DFT results

TiSiC₂ in P6₃mc, -1.5% (0001) biaxial strain | DFT-PBE | lattice constant a 3.188 Å | lattice constant c 10.55 Å | density 3.576 g/cm³ | mean distance to the nearest neighbour 1.918 Å | shortest distance from Ti to its first shell of neighbours 1.975 Å | longest distance from Ti to its first shell of neighbours 2.122 Å
monoclinic Nb₆C₅, +4.5% (010) biaxial strain | DFT-PBEsol | lattice constant a 5.694 Å | lattice constant b 9.186 Å | lattice constant c 5.680 Å | density 7.329 g/cm³ | mean distance to the nearest neighbour 2.146 Å | shortest distance from Nb to its first shell of neighbours 2.125 Å; vs experimental value: Nb6C5 (C2/m): a = 5.447, b = 9.435, c = 5.447 Å (diffraction, on the paper's own axes)
MnFePtNi9 in P3m1, -1.6% biaxial strain in the (0001) plane | DFT-PBEsol | lattice constant a 4.924 Å | lattice constant c 6.190 Å | density 10.65 g/cm³ | mean distance to the nearest neighbour 2.448 Å | shortest distance from Ni to its first shell of neighbours 2.437 Å | longest distance from Ni to its first shell of neighbours 2.548 Å
VTaC in P3m1 | DFT-PBE | lattice constant a 3.028 Å | lattice constant c 4.744 Å | density 10.75 g/cm³ | mean distance to the nearest neighbour 2.100 Å
Sn₃Ge₃N₈ in Pm, +2.25% (100) biaxial strain | DFT-PBE | lattice constant a 8.415 Å | lattice constant b 3.359 Å | lattice constant c 8.729 Å | density 5.364 g/cm³ | mean distance to the nearest neighbour 1.925 Å | shortest distance from Sn to its first shell of neighbours 2.016 Å
NaLiTa2O6 in R3 | DFT-PBE | lattice constant a 5.398 Å | lattice constant c 13.89 Å | density 6.931 g/cm³ | mean distance to the nearest neighbour 2.001 Å | shortest distance from O to its first shell of neighbours 1.930 Å | longest distance from O to its first shell of neighbours 2.320 Å
MnO in R-3m, -2% biaxial strain in the (0001) plane | DFT-PBE | lattice constant a 3.121 Å | lattice constant c 7.615 Å | density 5.501 g/cm³ | mean distance to the nearest neighbour 2.204 Å | shortest distance from Mn to its first shell of neighbours 2.204 Å | longest distance from Mn to its first shell of neighbours 2.204 Å; vs experimental value: unstrained MnO (R-3m): a = 3.15, c = 7.592 Å (2 K, neutron powder diffraction); unstrained MnO (manganosite, Fm-3m): density = 5.364 g/cm³ (printed as specific gravity)
Sn3Si5 in Cmm2, +1% uniaxial strain along [100] | DFT-PBEsol | lattice constant a 8.267 Å | lattice constant b 8.272 Å | lattice constant c 5.851 Å | density 4.122 g/cm³ | mean distance to the nearest neighbour 2.474 Å | shortest distance from Si to its first shell of neighbours 2.407 Å
SbGaSe2Te in Cm, +1.2% uniaxial strain along [001] | PBE+D3(BJ) | lattice constant a 18.65 Å | lattice constant b 3.934 Å | lattice constant c 6.998 Å | density 6.217 g/cm³ | mean distance to the nearest neighbour 2.726 Å | shortest distance from Ga to its first shell of neighbours 2.614 Å
pyrite-type SnO₂ in Pa-3 | DFT-PBEsol | lattice constant a 5.117 Å | density 7.470 g/cm³ | mean distance to the nearest neighbour 2.090 Å; vs experimental value: SnO2 (cassiterite, P42/mnm): density = 7.02 g/cm³ (specific gravity)
TaScC₂ in R-3m | DFT-PBEsol | lattice constant a 3.170 Å | lattice constant c 15.77 Å | density 9.075 g/cm³ | mean distance to the nearest neighbour 2.232 Å
NbLaBa₂O₆ in C2/m, -2% (001) biaxial strain | DFT-PBEsol | lattice constant a 10.26 Å | lattice constant b 5.933 Å | lattice constant c 6.183 Å | density 6.402 g/cm³ | mean distance to the nearest neighbour 2.175 Å | shortest distance from Ba to its first shell of neighbours 2.719 Å
In₃GaSc₂N₆ in Cm | DFT-PBEsol | lattice constant a 14.02 Å | lattice constant b 3.223 Å | lattice constant c 6.374 Å | density 6.980 g/cm³ | mean distance to the nearest neighbour 2.206 Å | β of the conventional cell 103.6 °
alpha-Si₃N₄, -2.4% (0001) biaxial strain | DFT-PBEsol | lattice constant a 7.585 Å | lattice constant c 5.718 Å | density 3.271 g/cm³ | mean distance to the nearest neighbour 1.714 Å | shortest distance from Si to its first shell of neighbours 1.705 Å | longest distance from Si to its first shell of neighbours 1.741 Å; vs experimental value: unstrained Si3N4 (hexagonal, P31c): a = 7.748, c = 5.618 Å (298 K, hexagonal form with the longer c axis); unstrained Si3N4 (α, P31c): density = 3.19 g/cm³ (powder, X-ray density, X-ray diffraction)
BiNiO3 in R3c | DFT-PBEsol | lattice constant a 5.424 Å | lattice constant c 13.07 Å | density 9.442 g/cm³ | mean distance to the nearest neighbour 2.021 Å
W₄SeS₇ in Cm | PBE+D3(BJ) | lattice constant a 25.06 Å | lattice constant b 3.168 Å | lattice constant c 5.485 Å | density 8.119 g/cm³ | mean distance to the nearest neighbour 2.417 Å | β of the conventional cell 102.6 °